Calculated properties

According to DFT (r2SCAN), MgCaF₄ in C2/c has a high-frequency dielectric constant ε∞ of 2.08, an ionic contribution to the dielectric constant of 4.96, a refractive index of 1.44, an optical birefringence of 0.017, a sub-gap reflectivity R of 0.033 and an electronic contribution to the polarizability of 4.64 Å³ per formula unit. According to r²SCAN+rVV10, Au₂SeS in Cm (T/K = 300) has a κL,a of 2.5 W/m·K, a lattice thermal conductivity along the b axis of 18 W/m·K and a κL,c of 7.8 W/m·K. At the r²SCAN+rVV10 level, Rb2SnCl6 in Fm-3m (remark: without LO-TO splitting) shows a highest phonon wavenumber at q = 0 (without LO–TO splitting) of 315 cm⁻¹. Experimentally, it has a highest zone-centre phonon of 318.2 cm⁻¹ (single crystal, 295 K, Raman). According to HSE06 + spin-orbit coupling, holes in WO3 in P-421m has a peak relaxation-time-normalized power factor at 300 K of 16 ×10¹⁰ W/(m K² s), a peak relaxation-time-normalized power factor at 600 K of 40 ×10¹⁰ W/(m K² s) and a peak relaxation-time-normalized power factor at 900 K of 72 ×10¹⁰ W/(m K² s). At the r²SCAN + spin-orbit coupling level, conduction-band electrons in Mo₃KSe₃ in P6₃/m (remark: The undoped crystal's own electrons and holes change the coefficient by 10 μV/K or more up to 10²⁰ per cm³ at 300 K, up to 10²⁰ at 600 K and up to 10²¹ at 900 K, and the second set's often at heavier doping and lower temperature too. Those values hang on the overlap, and on giving electrons and holes the same relaxation time. r2SCAN can close a real gap. HSE06 gives these bands no gap) shows a S (900 K, doping 1e+18 cm⁻³) of -7 μV K⁻¹, a S (900 K, doping 1e+19 cm⁻³) of -7 μV K⁻¹, a S (900 K, doping 1e+20 cm⁻³) of -7 μV K⁻¹ and a S (900 K, doping 1e+21 cm⁻³) of -14 μV K⁻¹. According to r²SCAN + spin-orbit coupling, Li₂Sb in P6̄2c (remark: The undoped crystal's own electrons and holes change the coefficient by 10 μV/K or more up to 10²¹ per cm³ at 300 K, up to 10²¹ at 600 K and up to 10²¹ at 900 K, and the second set's often at heavier doping and lower temperature too. Those values, of which some even have their sign reversed, hang on the overlap, and on giving electrons and holes the same relaxation time. r2SCAN can close a real gap. HSE06 gives these bands no gap) has an intrinsic S at 300 K of 9 μV K⁻¹, an intrinsic S at 600 K of 0 μV K⁻¹ and an intrinsic S at 900 K of -11 μV K⁻¹. According to DFT (r2SCAN), β-strontium aluminate in P6₃ has a largest electro-optic tensor element rij of 0.64 pm/V, a largest product of the cubed refractive index and the Pockels coefficient of 2.90 pm/V and a max. EO figure of merit n³r/εr (εr parallel to the field) of 0.29 pm/V. At the DFT (r2SCAN) level, EuOHI in C2/m shows a Eu RMS displacement per axis at 298 K of 0.135 Å, an O RMS displacement per axis at 298 K of 0.136 Å, a H RMS displacement per axis at 298 K of 0.215 Å and an I RMS displacement per axis at 298 K of 0.144 Å.